Simulation summary

When Fe₃O₂F₅ (space group C2) is calculated with r2SCAN+U, the atomic volume is 11.3 A^3/atom.
We ran DFT-r2SCAN on YKSe₂ (space group Fd3̄m) and found that its atomic volume is 28.7 A^3/atom.
When ZnBaSe₂ (space group P3₁21) is calculated with DFT-r2SCAN, the atomic volume is 30.6 A^3/atom.
We ran r2SCAN+rVV10 on Rb2SbBrCl4 (space group Cm) and found that its atomic volume is 32.0 A^3/atom.
We ran DFT-r2SCAN on La2SnO2S3 (space group Cmc21) and found that its atomic volume is 20.8 A^3/atom.
We ran DFT-r2SCAN on defect chalcopyrite manganese gallium sulfide and found that its atomic volume is 21.9 A^3/atom. When MnGa2S4 (C2/c) is measured, the volume is 20.77 Å³/atom (diffraction).
We ran r2SCAN+rVV10 on V(OH)Cl·2H₂O (space group Cm) and found that its atomic volume is 9.4 A^3/atom.
When PbNa₂F₄ (space group Fd3̄m) is calculated with DFT-r2SCAN, the atomic volume is 16.2 A^3/atom.